crystal & space group & case & expt. & theory & remark & result \\
\hline
polar orthorhombic (Pca21) Hf₀.₅Zr₀.₅O₂ with Ga on 3.12% of the cation sites and Ta on 3.12% of the cation sites & - & stress-free, one quasi-random Hf15Zr15GaTaO64 cell & - & DFT (LDA) & not checked against measurements & unit-cell edge length a 5.195 Å; b-axis lattice parameter 4.985 Å; unit-cell edge c 5.006 Å \\
gadolinium-doped HfO₂ in the polar Pca2_1 phase, Gd on 6.25% of cation sites with compensating V_O on 1.56% of O sites & - & (001) film at -1% biaxial strain, one quasi-random Hf30Gd2O63 cell & - & DFT (LDA) & not checked against measurements & unit-cell edge length a 5.147 Å; b-axis lattice parameter 4.946 Å; unit-cell edge c 5.065 Å \\
polar orthorhombic (Pca21) Hf0.5Zr0.5O2 with Sc on 18.8% of the cation sites and compensating vacancies on 4.69% of the O sites & - & stress-free, one quasi-random Hf13Zr13Sc6O61 cell & - & DFT-r2SCAN & not checked against measurements; the polar phase is strongly distorted; a more distorted form of the stress-free polar phase is lower & unit-cell edge length a 5.194 Å; b-axis lattice parameter 5.064 Å; unit-cell edge c 5.089 Å \\
NaCl-type AlN with 8.33% Zn and 8.33% Hf substitution on the cation sublattice & - & stress-free, one quasi-random Al40Zn4Hf4N48 cell & - & r²SCAN+rVV10 & not checked against measurements & unit-cell edge length a 4.120 Å \\
cubic zinc-blende GaN with 25% of the cations substituted by Zn and 25% by Hf & - & stress-free, one quasi-random Ga24Zn12Hf12N48 cell & - & DFT-r2SCAN & not checked against measurements & unit-cell edge length a 4.634 Å \\
NaCl-type AlN with 12.5% Mg and 12.5% Ti substitution on the cation sublattice & - & stress-free, one quasi-random Al36Mg6Ti6N48 cell & - & DFT (LDA) & not checked against measurements & unit-cell edge length a 4.069 Å \\
Ti₂SnC MAX phase & - & - & a = 3.163, c = 13.675 Å & DFT-PBEsol & - & lattice parameter along the a axis 3.1383 Å; unit-cell edge length c 13.6408 Å \\
GaN:Ca,Si (8.33 and 8.33 cat%, respectively), layered hexagonal structure with the layers fixed flat & - & stress-free, one quasi-random Ga40Ca4Si4N48 cell & - & r²SCAN+rVV10 & not checked against measurements & unit-cell edge length a 3.361 Å; unit-cell edge c 4.574 Å \\
layered hexagonal (held flat) AlN with La on 16.7% of the cation sites & - & clamped to the wurtzite phase's (0001) plane at 0% biaxial strain, one quasi-random Al40La8N48 cell & - & DFT-PBEsol & not checked against measurements & unit-cell edge length a 3.251 Å; unit-cell edge c 5.131 Å \\
La-substituted AlN in the layered hexagonal phase, kept flat, with La at 8.33% cation-site occupancy & - & clamped to the wurtzite phase's (0001) plane at -2% biaxial strain, one quasi-random Al44La4N48 cell & - & DFT-r2SCAN & not checked against measurements & unit-cell edge length a 3.120 Å; unit-cell edge c 5.594 Å \\
Y₂Rh₃Sn₅ & Cmc2₁ & axes a < c < b & a = 4.387, b = 26.212, c = 7.155 Å (diffraction, on the paper's own axes) & DFT-r2SCAN & - & lattice parameter along the a axis 4.413 Å; unit-cell parameter b 26.378 Å; unit-cell edge length c 7.223 Å \\
zinc blende AlN with La on 4.17% of the cation sites & - & stress-free, one quasi-random Al46La2N48 cell & - & DFT-r2SCAN & not checked against measurements & unit-cell edge length a 4.420 Å \\
rutile TiO₂ & - & (001) film clamped to the lattice of IrO2, space group P42/mnm, the ideal rutile cell's axes a ≤ b & - & DFT (LDA) & not checked against measurements & unit-cell edge length a 4.440 Å; unit cell parameter b 4.440 Å; cell parameter along the c axis 2.972 Å; volume per f.u. 29.29 Å³ \\
zinc blende GaN doped with 33.3% In on the cation sites & - & stress-free, one quasi-random Ga32In16N48 cell & - & DFT (LDA) & not checked against measurements & unit-cell edge length a 4.615 Å \\
CsCl-type RuSi & Pm-3m & - & a = 2.9 Å (α, CsCl type) & DFT-r2SCAN & - & lattice parameter along the a axis 2.914 Å \\
Lu-substituted GaN in the layered hexagonal phase, kept flat, with Lu at 33.3% cation-site occupancy & - & stress-free, one quasi-random Ga32Lu16N48 cell & - & r²SCAN+rVV10 & not checked against measurements & unit-cell edge length a 3.506 Å; unit-cell edge c 4.683 Å \\
CaCu₅ & P6/mmm & - & a = 5.1, c = 4.08 Å (Zn5Ca type) & RPBE & - & lattice parameter along the a axis 5.184 Å; unit-cell edge length c 4.1117 Å \\
anatase TiO2 with 4 interstitial H and 1 Ti vacancy in 16 formula units & - & lowest arrangement found, stress-free, space group P-4, the ideal anatase cell's axes a ≤ b & - & DFT-PBEsol & not checked against measurements & unit-cell edge length a 3.765 Å; unit cell parameter b 3.765 Å; cell parameter along the c axis 9.601 Å; volume per f.u. 34.02 Å³ \\
strontium-doped Hf₀.₂₅Zr₀.₇₅O₂ in the polar Pca2_1 phase, Sr on 3.12% of cation sites with compensating V_O on 1.56% of O sites & - & stress-free, one quasi-random Zr24Hf7SrO63 cell & - & DFT (LDA) & not checked against measurements & unit-cell edge length a 5.216 Å; b-axis lattice parameter 5.012 Å; unit-cell edge c 5.046 Å \\
LaNiSn & Pnma & axes b < c < a & c = 7.552 Å (polycrystal, Debye-Scherrer X-ray diffraction, on the paper's own axes) & DFT-r2SCAN & - & lattice parameter along the a axis 7.855 Å; unit-cell parameter b 4.742 Å; unit-cell edge length c 7.230 Å \\
anatase TiO2 with 4 Te for Ti in 8 formula units & - & one quasi-random cell, stress-free, space group P1, the ideal anatase cell's axes a ≤ b & - & DFT (LDA) & not checked against measurements; the anatase cell is partly reconstructed; functionals give different forms of the anatase cell & unit-cell edge length a 3.593 Å; unit cell parameter b 3.875 Å; cell parameter along the c axis 11.385 Å; volume per f.u. 39.16 Å³; maximum deviation of the cell angles from 90° 7.9 ° \\
Pd₂B & Pnnm & - & a = 4.692, b = 5.127, c = 3.11 Å (diffraction, on the paper's own axes) & RPBE & - & lattice parameter along the a axis 4.8155 Å; unit-cell parameter b 5.1801 Å; unit-cell edge length c 3.1785 Å \\
LiCu₂Si & Fm3̄m & - & a = 5.776 Å (diffraction) & DFT-PBEsol & - & lattice parameter along the a axis 5.680 Å \\
wurtzite-type AlN containing Ge at 18.8% of cation sites and charge-balancing cation vacancies at 6.25% of cation sites & - & stress-free, one quasi-random Al36Ge9N48 cell & - & DFT-PBEsol & not checked against measurements & unit-cell edge length a 3.124 Å; unit-cell edge c 5.012 Å \\
perovskite LaLuO3 & - & (001) film at +1% biaxial strain, space group P21/m, pseudocubic axes a ≤ b & - & DFT (LDA) & not checked against measurements & unit-cell edge length a 4.146 Å; unit cell parameter b 4.146 Å; cell parameter along the c axis 4.075 Å; volume per f.u. 69.99 Å³; mean metal–anion–metal bridging angle between octahedra 142.5 °; maximum deviation of the cell angles from 90° 1.8 ° \\
wurtzite-type GaN with scandium substituted on 4.17% of the cation sites & - & stress-free, one quasi-random Ga46Sc2N48 cell & - & DFT-r2SCAN & - & unit-cell edge length a 3.198 Å; unit-cell edge c 5.194 Å \\
wz-GaN:Mg,Zr with 8.33% Mg and 8.33% Zr as percentages of all cation sites & - & (0001) film at +2% biaxial strain, one quasi-random Ga40Mg4Zr4N48 cell & - & DFT (LDA) & not checked against measurements & unit-cell edge length a 3.271 Å; unit-cell edge c 5.085 Å \\
strontium-doped HfO₂ in the polar Pca2_1 phase, Sr on 3.12% of cation sites with compensating V_O on 1.56% of O sites & - & (001) film at -3% biaxial strain, one quasi-random Hf31SrO63 cell & - & DFT-r2SCAN & not checked against measurements & unit-cell edge length a 5.101 Å; b-axis lattice parameter 4.884 Å; unit-cell edge c 5.185 Å \\
cubic zinc-blende AlN with 25% of the cations substituted by Zn and 25% by Si & - & stress-free, one quasi-random Al24Zn12Si12N48 cell & - & DFT-PBEsol & not checked against measurements & unit-cell edge length a 4.368 Å \\
wurtzite-phase GaN & - & (0001) film at -3% biaxial strain & - & DFT-PBEsol & not checked against measurements & unit-cell edge length a 3.087 Å; unit-cell edge c 5.262 Å \\
rutile TiO2 & - & (101) film clamped to the lattice of RuO2, space group P21/c, the ideal rutile cell's axes & - & r²SCAN+rVV10 & not checked against measurements & unit-cell edge length a 4.609 Å; unit cell parameter b 4.466 Å; cell parameter along the c axis 2.961 Å; volume per f.u. 30.48 Å³; maximum deviation of the cell angles from 90° 0.9 ° \\
La₇Ni₁₆ & I4̄2m & - & a = 7.355, c = 14.51 Å (diffraction) & DFT-r2SCAN & - & lattice parameter along the a axis 7.268 Å; unit-cell edge length c 14.379 Å \\